First-principles data

DFT-HSE06 run on cinnabar cadmium telluride (space group P3121, no. 152) finished: theoretical band gap = 1.00 eV; vs measured: CdTe (F-43m): band gap = 1.45 eV (298 K)
DFT (LDA) run on Mg3Zn2Te5 (space group I-4m2), +1.5% uniaxial strain along [001] finished: theoretical band gap = 1.63 eV
SG4 run on Ta2MoZn (space group P4/mmm, no. 123) finished: theoretical band gap = 0.00 eV
PBEsol+SOC run on Sr2Cu2ZnO2Se2 (space group I4/mmm, no. 139) finished: theoretical band gap = 0.49 eV; vs measured: band gap = 2.16 eV (powder, diffuse reflectance)
DFT-HSE06 run on stannite-type Cu2HgGeS4, +1.12% shear strain between [001] and [110] finished: theoretical band gap = 1.12 eV; vs measured: unstrained Cu2HgGeS4 (high-temperature orthorhombic, Pmn21): band gap = 1.6 eV
DFT-r2SCAN run on RuAsTe (space group P21/c, no. 14), +1.8% shear strain between [100] and [010] finished: theoretical band gap = 1.06 eV
DD-RSH-CAM+SOC run on ordered Mg0.25Zn0.25Cd0.5S0.75Se0.25 (space group Cm, no. 8) finished: theoretical band gap = 3.11 eV
DFT-r2SCAN run on CaLa2TiO6 (space group R-3, no. 148) finished: theoretical band gap = 3.71 eV